Simulation summary

With LDA, we obtain for zirconium disulphide in #11 a calculated band gap of 0.9 eV. Experiment gives ZrS2 (P-3m1) a band gap of 1.78 eV (single crystal, optical absorption).

Calculations on Zn2CdAl2 in I4/mmm (on the lattice of Zn2InAl2) with r2SCAN+SOC yield a calculated band gap of 0.0 eV.

With LDA, we obtain for In3AlP3As in #160 a calculated band gap of 0.7 eV.

With HSE06, we obtain for Sr2H3F in #224 a calculated band gap of 3.0 eV.

With PBEsol+DMFT, we obtain for Fe3Cu in I4/mmm a calculated band gap of 0.0 eV.

With HSE06, we obtain for Mg4Nb2O9 in #176 a calculated band gap of 5.6 eV.

Calculations on In4N2PAs in #121 with HSE06 yield a calculated band gap of 0.0 eV.

With PBEsol, we obtain for SrMgAu2Si2 in #164 a calculated band gap of 0.0 eV.

With HSE06, we obtain for SrRuTeO6 in #149 (uniaxial strain ε = -1.6% along [0001]) a calculated band gap of 1.9 eV.

With HSE06, we obtain for MgNi2Al in #123 (uniaxial strain ε = +0.75% along [110]) a calculated band gap of 0.0 eV.

Calculations on Lu4Ir2AgAuC2 in #139 (shear strain of +2.25% between the [100] and [001] directions) with HSE06 yield a calculated band gap of 0.0 eV.

With HSE06, we obtain for Na2Cu2ZrO4 in C2/m a calculated band gap of 3.3 eV.

Calculations on FrAtBrCl in #160 with HSE06 yield a calculated band gap of 2.9 eV.

Calculations on B2NP in #156 (at 16 gigapascals) with revM11 yield a calculated band gap of 5.0 eV.

With optB86b-vdW, we obtain for Ta3Mo3Pt2 in #155 a calculated band gap of 0.0 eV.

With r2SCAN, we obtain for Al3BP3Sb in #156 (at 6 gigapascals) a calculated band gap of 0.0 eV.

Calculations on Sr2HfZrO6 in #87 with r2SCAN0 yield a calculated band gap of 6.5 eV.

Calculations on Y7ScO4 in #5 with r2SCAN yield a calculated band gap of 0.0 eV.

Calculations on Cs4AuCl3 in #221 with HSE06 yield a calculated band gap of 3.6 eV.

With HSE03, we obtain for ScLiO2 in #166 a calculated band gap of 5.1 eV.

With PBEsol, we obtain for BaIrAsO6 in P312 (remark: doubtful: the gap is so narrow that the bands may be crossed or inverted) a calculated band gap of 0.1 eV.

Calculations on Sr2ThLi2Se5 in #12 (keeping the Sr2ThLi2S5 lattice) with DD-RSH-CAM yield a calculated band gap of 1.9 eV.

Calculations on TaIrSi in #216 with evGW0@r2SCAN yield a calculated band gap of 1.2 eV.

Calculations on dititanium nitride in #166 with HISS yield a calculated band gap of 0.0 eV.